Simulation summary

r2SCAN+U+rVV10 run on Fe3S2Br5 in Imm2 finished: net spin moment = 0.00 μB/atom
RPBE run on ordered Sc0.5Al0.5N in R-3m, compare: mixture finished: RPBE equilibrium volume = 10.18 Å3/atom, E_form (GGA-RPBE) = -1.285 eV per atom
r²SCAN run on nickel diphosphide in Pnnm finished: cell volume per atom = 13.7 Å3/atom [experiment: NiP2 (C2/c): volume 14.59 Å³/atom (diffraction)]
GGA-PBE run on Fe2MnSn in Cmcm finished: formation enthalpy = 0.08 eV per atom
r2SCAN+rVV10 run on LiAlSi in F-43m finished: ρ = 2.00 g cm⁻³, signed distance to the hull of all other phases (positive above) = -96 meV atom⁻¹, cohesive energy of the solid = 3.64 eV per atom
r²SCAN run on TiMnCuBe3 in P63mc finished: ρ = 5.00 g cm⁻³, signed distance to the hull of all other phases (positive above) = 9 meV atom⁻¹, cohesive energy of the solid = 4.10 eV per atom, Fermi-level density of states = 0.61 per eV per atom
r2SCAN+rVV10 run on UAsN in I4/mmm finished: highest magnetic moment on any atom = 1.37 μ_B, magnetisation μ_0M = 0.00 T, abs(P(E_F)) = 0.0 %, ferromagnetic stabilization energy relative to the lowest competing magnetic order = -6 meV per magnetic atom
r²SCAN run on MgMn4Te5 in P4/nmm finished: formation enthalpy = -0.66 eV per atom
HSE run on NaAg2F6 in P1 finished: highest magnetic moment on any atom = 0.54 μ_B, magnetisation μ_0M = 0.08 T
r²SCAN run on ZrFe4Be4Al4 in I4/mmm finished: formation enthalpy = -0.21 eV per atom
r2SCAN+rVV10 run on K3LuBr6 in R-3c finished: formation enthalpy = -2.04 eV per atom
r2SCAN+D4 run on AsO2Cl3 in Cc finished: cell volume per atom = 24.3 Å3/atom
r2SCAN+rVV10 run on PdTlPb in P4/mbm, nonmagnetic calculation finished: ρ = 12.76 g cm⁻³, cohesive energy of the solid = 3.50 eV per atom, Fermi-level density of states = 0.337 per eV per atom
HSE run on Tl2Ca3(CN2)4 in C2/m finished: computed direct band gap = 2.82 eV
r²SCAN run on ZrNi4Sn in F-43m finished: ρ = 9.11 g cm⁻³, cohesive energy of the solid = 4.95 eV per atom, Fermi-level density of states = 0.826 per eV per atom
r²SCAN run on MnCo3Ge2 in P-3m1 finished: highest magnetic moment on any atom = 3.29 μ_B, magnetisation μ_0M = 1.01 T, abs(P(E_F)) = 57 %, ferromagnetic stabilization energy relative to the lowest competing magnetic order = 58 meV per magnetic atom